Calculated properties

formula; system; observed; functional; remark; ω_max(Γ) [cm-1]
Te-I; (11-20)-plane biaxial strain: +1.5%; unstrained Te (trigonal, P3121): highest zone-centre phonon = 140 cm⁻¹ (300 K, Raman scattering); PBEsol+D3(BJ); without LO-TO splitting; 127